Calculated properties

## V2GaC (No. 194), +2% (0001) biaxial strain, out-of-plane dimension fixed
WC results
electronic DOS in a window of about ±0.2 eV centered on the Fermi energy: 0.580 states/eV per atom

## HfZr3Sb2As2 (P3m1)
optB88-vdW results
remark: doubtful
electronic DOS in a window of about ±0.2 eV centered on the Fermi energy: 0.265 states/eV per atom

## NbWGe2Si2 (No. 12), at 2.5 GPa
r²SCAN results
electronic DOS in a window of about ±0.2 eV centered on the Fermi energy: 0.240 states/eV per atom

## AgInSn (No. 99), at 4 GPa
LAK results
electronic DOS in a window of about ±0.2 eV centered on the Fermi energy: 0.352 states/eV per atom

## MnGe (No. 198), ε_[001] = +3%, uniaxial
HSE12s results
electronic DOS in a window of about ±0.2 eV centered on the Fermi energy: 0.498 states/eV per atom
spin polarisation in the vicinity of the Fermi level: -39.25 %
largest local magnetic moment (spin contribution): 3.644 μB
experiment: MnGe (P213): ordered moment = 1.81 μB (for Mn, in a model of a helix of constant moment, at 1.8 K, by neutron diffraction, on a powder)

## NiAs-type BeTe, at 10 GPa
WC results
electronic DOS in a window of about ±0.2 eV centered on the Fermi energy: 0.163 states/eV per atom
Fermi velocity averaged over the Fermi surface: 6.250 10⁵ m/s

## V3Al (No. 123)
WC results
electronic DOS in a window of about ±0.2 eV centered on the Fermi energy: 0.765 states/eV per atom
Fermi velocity averaged over the Fermi surface: 2.695 10⁵ m/s

## ordered Zr1.5Ti1.5Sn (No. 187)
r²SCAN results
electronic DOS in a window of about ±0.2 eV centered on the Fermi energy: 0.926 states/eV per atom

## Rh2Au (No. 164)
PBEsol results
electronic DOS in a window of about ±0.2 eV centered on the Fermi energy: 1.335 states/eV per atom
Fermi velocity averaged over the Fermi surface: 3.550 10⁵ m/s
polycrystalline shear modulus in the Voigt-Reuss-Hill approximation: 95.35 GPa
E_Hill: 252.7 GPa
stiffness matrix element C11: 407.0 GPa
stiffness matrix element C12: 179.6 GPa

## TaFe4Hg (No. 216)
HSE06 results
electronic DOS in a window of about ±0.2 eV centered on the Fermi energy: 0.456 states/eV per atom
spin polarisation in the vicinity of the Fermi level: -16.49 %
stiffness matrix element C11: 78.88 GPa
stiffness matrix element C12: 180.0 GPa
stiffness matrix element C44: 93.02 GPa
largest local magnetic moment (spin contribution): 3.110 μB

## Sr3Tl (No. 123)
HSE06 results
remark: doubtful
electronic DOS in a window of about ±0.2 eV centered on the Fermi energy: 0.546 states/eV per atom

## Hg9Li (No. 47)
r²SCAN results
electronic DOS in a window of about ±0.2 eV centered on the Fermi energy: 0.268 states/eV per atom

## Mn2Se3 (No. 148)
MGGAC results
electronic DOS in a window of about ±0.2 eV centered on the Fermi energy: 0.577 states/eV per atom
largest local magnetic moment (spin contribution): 3.556 μB

## Zr4InCdC2 (No. 187)
HSE06 results
electronic DOS in a window of about ±0.2 eV centered on the Fermi energy: 0.336 states/eV per atom

## W2ZrS5Te (No. 156)
LDA results
electronic DOS in a window of about ±0.2 eV centered on the Fermi energy: 0.236 states/eV per atom

## rock-salt ScN (Fm-3m), +0.5% biaxial strain in the (001) plane
LDA results
electronic DOS in a window of about ±0.2 eV centered on the Fermi energy: 0.029 states/eV per atom

## ReRh5Ni2 (I4/mmm), at 16 GPa
PBEsol results
electronic DOS in a window of about ±0.2 eV centered on the Fermi energy: 1.168 states/eV per atom
largest local magnetic moment (spin contribution): 0.000 μB

## CoAu4Cu5 (No. 156)
LDA results
electronic DOS in a window of about ±0.2 eV centered on the Fermi energy: 0.518 states/eV per atom
spin polarisation in the vicinity of the Fermi level: -40.06 %
largest local magnetic moment (spin contribution): 1.821 μB

## Rh8Cu (No. 139)
WC results
electronic DOS in a window of about ±0.2 eV centered on the Fermi energy: 1.661 states/eV per atom

## Hf5Au3 (P4/mmm)
HSE06 results
electronic DOS in a window of about ±0.2 eV centered on the Fermi energy: 0.537 states/eV per atom

## MoRuGe (No. 187)
OFR2 results
electronic DOS in a window of about ±0.2 eV centered on the Fermi energy: 0.345 states/eV per atom
Fermi velocity averaged over the Fermi surface: 5.440 10⁵ m/s

## FeIr7 (No. 225)
BEEF-vdW results
remark: not the ground state
electronic DOS in a window of about ±0.2 eV centered on the Fermi energy: 0.984 states/eV per atom
spin polarisation in the vicinity of the Fermi level: 19.95 %
largest local magnetic moment (spin contribution): 2.939 μB

## Ta3SnSi (No. 65)
PBEsol results
remark: doubtful
electronic DOS in a window of about ±0.2 eV centered on the Fermi energy: 0.575 states/eV per atom

## Ta2Mn3Al (No. 65), +2.4% isotropic strain within the (001) plane
PBEsol results
electronic DOS in a window of about ±0.2 eV centered on the Fermi energy: 0.747 states/eV per atom
spin polarisation in the vicinity of the Fermi level: -75.49 %
largest local magnetic moment (spin contribution): 0.850 μB
total energy per atom referenced to zero strain: 18.93 meV per atom
⟨σ∥⟩ (tension positive): 9.311 GPa